- HfTaVC2 (R3m), (11-20) surface, 9.3 Å film: PBEsol calculated band-gap energy 0.00 eV
- (1 1 0)-oriented CoRh4 surface (I4/m, No. 87), 12.5 Å film: PBEsol calculated band-gap energy 0.00 eV
- carborundum (P42/mnm, No. 136): HSE06 calculated band-gap energy 2.97 eV; vs experimental value: SiC (6H, P63mc): band gap = 2.86 eV (300 K)
- (1 0 0)-oriented CdS5Zn4 surface (Imm2, No. 44), 3.8 Å film: r²SCAN calculated band-gap energy 3.09 eV; vs experimental value: CdS5Zn4 (alloy, F-43m): band gap = 3.25 eV (film, 190 nm, optical absorption)
- PtCuAl4 (C2/m), (100) surface, 6.7 Å film: r²SCAN+D3(BJ)-ATM calculated band-gap energy 0.00 eV
- Cd2IrSr2 (C2/m, No. 12): HSE12s calculated band-gap energy 0.00 eV
- (1 0 0)-oriented B2Ta2W surface (P4/mbm, No. 127), 15.2 Å film: vdW-DF3-opt1 calculated band-gap energy 0.00 eV
- (0 1 0)-oriented In2Te3Zr surface (C2/m, No. 12), 6.4 Å film: vdW-DF-cx calculated band-gap energy 0.00 eV
- Ir3Zn (I4/mmm), (100) surface, 3.8 Å film: HSE06 calculated band-gap energy 0.00 eV
- Ga3PtSn2Y3 (P-62m, No. 189): r²SCAN calculated band-gap energy 0.00 eV
- (0 1 0)-oriented AlAs3In2 surface (Imm2, No. 44), 12.6 Å film: HSE06@PBE calculated band-gap energy 1.50 eV
- (1 0 0)-oriented AsHRb2Zn surface (P21/m, No. 11), 13.4 Å film: HSE06 calculated band-gap energy 1.86 eV
- (11-20)-oriented NaS2Sc surface (R-3m, No. 166), 7.4 Å film: HSE06 calculated band-gap energy 3.18 eV
- (1 1 0)-oriented CuNi2Ti surface (P4/mmm, No. 123), 10.7 Å film: HSE06 calculated band-gap energy 0.00 eV
- La3Ni14Y (R3m, No. 160): r²SCAN calculated band-gap energy 0.00 eV
- BiInSe3 (Pnma, No. 62): HSE06 calculated band-gap energy 1.90 eV; vs experimental value: BiInSe3 (alloy, R-3m): band gap = 0.85 eV (film, optical)
- MoP (I41md): PBEsol calculated band-gap energy 0.00 eV; vs experimental value: MoP (P-6m2): band gap = 0 eV (a metal, no gap)
- Ti5V7 (P-3m1, No. 164): HSE06 calculated band-gap energy 0.00 eV
- W3Mo2Ni (Amm2), (110) surface, 7.8 Å film: r²SCAN+rVV10 calculated band-gap energy 0.00 eV
- FeNi6 (R-3), (10-11) surface, 12.3 Å film: HISS calculated band-gap energy 0.00 eV
- Sr2Ca2Mg (I4/mmm), (110) surface, 5.9 Å film: r²SCAN+SOC calculated band-gap energy 0.00 eV
- ZrTa2NbN4 (P4mm), (110) surface, 11.0 Å film: PBEsol calculated band-gap energy 0.00 eV
- (0 1 0)-oriented AsNa2Tl surface (P21/m, No. 11), 4.5 Å film: LDA calculated band-gap energy 0.61 eV
- (3 1 1)-oriented elemental silver surface, 7.3 Å film: HSE06 calculated band-gap energy 0.00 eV; vs experimental value: bulk Ag (Fm-3m): band gap = 0 eV (a metal, no gap)